1. beta-Si$_3$N$_4$ (P6$_3$/m), -3% [1-100] uniaxial strain, lateral dimensions fixed: CHGNet 0.3.0 (machine-learned potential) (remark: without LO-TO splitting) highest optical phonon frequency at Γ 997 cm-1 [observed: unstrained Si3N4 (P63/m): highest zone-centre phonon = 1047 cm⁻¹ (Raman)]
2. PtGe (P6$_3$mc): rev-vdW-DF2 (remark: without LO-TO splitting) highest optical phonon frequency at Γ 251 cm-1
3. MnFeCo$_6$ (P4/mmm): PET-OMat-S (machine-learned potential) (remark: without LO-TO splitting) highest optical phonon frequency at Γ 276 cm-1
4. hexagonal diamond Si (P6$_3$/mmc), -0.5% uniaxial strain parallel to [1-100]: LDA (remark: without LO-TO splitting) highest optical phonon frequency at Γ 516 cm-1 [observed: unstrained Si (4-layer polytype, P63/mmc): highest zone-centre phonon = 516 cm⁻¹ (powder, Raman at room temperature)]
5. CaPbTi2O6 (Pmm2): PBEsol (remark: without LO-TO splitting) highest optical phonon frequency at Γ 746 cm-1
6. Pt$_4$GeSi$_3$ (R3), using the Co$_4$GeSi$_3$ cell parameters: PBEsol (remark: without LO-TO splitting) highest optical phonon frequency at Γ 498 cm-1
7. Pt$_3$NiGe$_2$Si$_2$ (Pm): PET-OMat-S (machine-learned potential) (remark: without LO-TO splitting) highest optical phonon frequency at Γ 375 cm-1
8. NbGe$_2$ (I4/mmm), at a pressure of 3 GPa: PBEsol (remark: without LO-TO splitting) highest optical phonon frequency at Γ 229 cm-1